Crystal	Symmetry	Case	Functional	Remark	Volume [Å³ per atom]	measured
CsCl-type HfPt	-	-	MACE-MPA-0 (machine-learned potential)	-	18.5	volume = 16.85 Å³/atom (diffraction)
orthorhombic Y2ZrNb	Pmm2, No. 25	-	PET-MAD-S 1.6 (machine-learned potential)	doubtful: it relaxed to a cell whose proportions differ from the given one's by over 8%	25.8	-
trigonal WMo2N3	P-3m1, No. 164	-	SevenNet-0 (machine-learned potential)	-	10.3	-
rhombohedral In4PAsSb2	R3m, No. 160	-1.5% biaxial strain parallel to (0001)	DFT (PBE)	-	31.5	-
tetragonal KScAg4O4	I-4m2, No. 119	pressurized to 10 GPa	SevenNet-l3i5 (machine-learned potential)	-	14.4	-
tetragonal PbGeSi14	P-42m, No. 111	-	GFN1-xTB (tight binding)	-	23.1	-
NiIn2S4	Fd-3m	-	SevenNet-0 (machine-learned potential)	-	21.1	-
monoclinic Si3GeC2	Cc, No. 9	+2.4% biaxial strain parallel to (001)	DFT (PBEsol)	-	13.8	-
B1 GaP	-	-	DFT (PBEsol)	-	16.4	GaP (F-43m): volume = 20.24 Å³/atom (diffraction)
rhombohedral MgZn4O5	R-3m, No. 166	-	DFT (PBEsol)	-	9.7	-
tetragonal BaCdAsF	P4/nmm, No. 129	-	r2SCAN meta-GGA	-	23.5	-
ZrSnS4	P2/m	at 0.5 GPa	PET-MAD-S 1.6+D3(BJ) (machine-learned potential)	-	22.6	-
Mg3ZnO4	P3m1	-	r2SCAN meta-GGA	-	11.8	-
tetragonal Ba2Hf2O5S	I4/mmm, No. 139	-0.75% axial strain in the [110] direction	SevenNet-0 (machine-learned potential)	-	16.4	-
trigonal NbTa2O6	P-3m1, No. 164	-2.4% biaxial strain parallel to (0001)	DFT (PBE)	-	10.3	-
trigonal CdHgZnTe3	P3m1, No. 156	-0.8% axial strain in the [11-20] direction	DFT (PBE)	-	34.1	-
antiperovskite La3InN	Pm-3m	-1% biaxial strain in the (001) plane	MACE-MPA-0 (machine-learned potential)	-	26.5	unstrained La3InN (Pm-3m): volume = 26.96 Å³/atom (diffraction)
CsSnBrI2 perovskite	P4/mmm, No. 123	+1.5% biaxial strain parallel to (001)	rev-vdW-DF2	-	47.6	-
Cd2SeTe	P4/mmm	at 1.5 GPa	SevenNet-l3i5 (machine-learned potential)	-	25.6	-
Ba3Zr2TiO9	P4/mmm	-	DFT (PBEsol)	-	14.0	-
rhombohedral Sc2InAl2N5	R-3m, No. 166	-	PET-OMat-S (machine-learned potential)	-	10.6	-
monoclinic Si5GeN8	Pm, No. 6	+4.5% biaxial strain parallel to (001)	GFN1-xTB (tight binding)	-	12.2	-
rhombohedral ZrTi2Nb2N5	R3m, No. 160	-	DFT (PBEsol)	-	10.3	-
cubic BaTaO3	Pm-3m, No. 221	-	PET-MAD-S 1.6 (machine-learned potential)	-	13.6	-
tetragonal KScBiTaO6	P4mm, No. 99	-	PET-OMat-S (machine-learned potential)	-	16.1	-
Sn2Ge3Si7	Cm	-	GFN1-xTB (tight binding)	-	23.9	-
monoclinic CaZrCo4Si4	C2/m, No. 12	-	PET-OMat-S (machine-learned potential)	-	14.2	-
SnAlS2F	P4/mmm	-	PET-MAD-S 1.6 (machine-learned potential)	-	17.1	-
trigonal CrNiTe2	P-3m1, No. 164	+3% axial strain in the [11-20] direction	DFT (PBE)	-	20.9	-
tetragonal Mg6AuAg	P4/mmm, No. 123	P4/mmm ordered phase, 33% dissimilar pairs	DFT (PBEsol)	-	19.1	-
ReB2	P63/mmc	at 8 GPa	PET-OMat-S (machine-learned potential)	-	8.9	-
Si2GeN4	P1	+0.5% uniaxial strain along [010]	DFT (PBEsol)	-	11.2	-